Calculated properties

α-LiAlO2 (R-3m) was studied in PBEsol (remark: without LO-TO splitting), where its top optical phonon equals 714 cm-1.
Within PBEsol, wurtzite AlP (remark: without LO-TO splitting) is found to have a top optical phonon of 435 cm-1.
Within PBEsol, HfPtSi (Pnma) (remark: without LO-TO splitting) is found to have a top optical phonon of 400 cm-1.
tetragonal BaIr₂P₂ (#139) was studied in PET-OMAD-S (machine-learned potential) (remark: without LO-TO splitting), where its top optical phonon equals 407 cm-1.
Within PBEsol, trigonal AgCuSn₂ (#164) (remark: without LO-TO splitting) is found to have a top optical phonon of 204 cm-1.
orthorhombic WMoIrAg (#25) was studied in r²SCAN (remark: without LO-TO splitting), where its top optical phonon equals 237 cm-1.
trigonal YOF (under 10 GPa pressure) was studied in r²SCAN (remark: without LO-TO splitting), where its top optical phonon equals 510 cm-1.
Within LDA, hexagonal CaCu₅ (#191) (using the SrCu₅ cell parameters) (remark: without LO-TO splitting) is found to have a top optical phonon of 265 cm-1.
Within PBEsol, rocksalt HfN (+3% (001) biaxial strain, out-of-plane dimension fixed) (remark: without LO-TO splitting) is found to have a top optical phonon of 498 cm-1.
Experimentally, RbCl (Fm-3m) has a highest zone-centre phonon of 118 cm⁻¹ (film, far-infrared transmission). rock-salt RbCl (Fm-3m) (at 1 GPa) was studied in PBEsol (remark: without LO-TO splitting), where its top optical phonon equals 129 cm-1.
alpha-MoB₂ (under 16 GPa pressure) was studied in r²SCAN (remark: without LO-TO splitting), where its top optical phonon equals 919 cm-1.
Within PBEsol, omega-Ti (-1.5% (0001) biaxial strain, out-of-plane dimension fixed) (remark: without LO-TO splitting) is found to have a top optical phonon of 229 cm-1.
Within PBEsol, TiNiSb (F-43m) (remark: without LO-TO splitting) is found to have a top optical phonon of 227 cm-1.
monoclinic AlNbO₄ (#15) was studied in LDA (remark: without LO-TO splitting), where its top optical phonon equals 799 cm-1.
D022 TiAl3 (I4/mmm) (-0.8% uniaxial strain along [001]) was studied in LDA (remark: without LO-TO splitting), where its top optical phonon equals 357 cm-1.
As measured, unstrained SiC (3C (zinc blende), F-43m) has a highest zone-centre phonon of 797.5 cm⁻¹ (292 K, FTIR reflectance). 2H-SiC (P63mc) (-1.5% biaxial strain in the (10-10) plane) was studied in PBEsol (remark: without LO-TO splitting), where its top optical phonon equals 857 cm-1.
Within PBEsol, trigonal WMoCAl (#156) (remark: without LO-TO splitting) is found to have a top optical phonon of 673 cm-1.
Within PBEsol, trigonal Zr₂HfN₃ (#164) (remark: without LO-TO splitting) is found to have a top optical phonon of 528 cm-1.
Within PBEsol, tetragonal NbCo₂Al (#123) (remark: without LO-TO splitting) is found to have a top optical phonon of 350 cm-1.
Within PBEsol, tetragonal NaZnAs (#129) ((001)-plane biaxial strain: -0.75%) (remark: without LO-TO splitting) is found to have a top optical phonon of 228 cm-1.
rhombohedral KYSe₂ (#166) was studied in PBEsol (remark: without LO-TO splitting), where its top optical phonon equals 211 cm-1.
tetragonal Al₃SbAs₂ (#119) was studied in PBEsol (remark: without LO-TO splitting), where its top optical phonon equals 365 cm-1.
TaTiC2 (R-3m) was studied in PET-OMAD-S (machine-learned potential) (remark: without LO-TO splitting), where its top optical phonon equals 713 cm-1.
Within PET-OMat-S (machine-learned potential), layered LiRhO₂ (under uniaxial strain of +0.8% in the [112̄0] direction) (remark: without LO-TO splitting) is found to have a top optical phonon of 494 cm-1.
Within PBEsol, trigonal TaRe₂ (#164) (remark: without LO-TO splitting) is found to have a top optical phonon of 196 cm-1.
Within PBEsol, cubic TiC (under 3 GPa pressure) (remark: without LO-TO splitting) is found to have a top optical phonon of 551 cm-1.
In experiments on BN (zinc blende (cubic), F-43m) at ambient pressure, the highest zone-centre phonon is 1056 cm⁻¹ (Raman scattering). zincblende BN (under 20 GPa pressure) was studied in PBEsol (remark: without LO-TO splitting), where its top optical phonon equals 1109 cm-1.
Within PET-OMAD-S (machine-learned potential), LiMgPdCd (F-43m) (remark: without LO-TO splitting) is found to have a top optical phonon of 348 cm-1.
rhombohedral NaAs₃ (#166) was studied in PBEsol (remark: without LO-TO splitting), where its top optical phonon equals 340 cm-1.
Within PET-OMAD-S (machine-learned potential), cubic ZrHf₃N₄ (#221) (remark: without LO-TO splitting) is found to have a top optical phonon of 532 cm-1.
Within PET-OMAD-S (machine-learned potential), PbFCl-type BaFCl (remark: without LO-TO splitting) is found to have a top optical phonon of 276 cm-1.
rhombohedral KYO₂ (#166) was studied in PET-OMAD-S (machine-learned potential) (remark: without LO-TO splitting), where its top optical phonon equals 464 cm-1.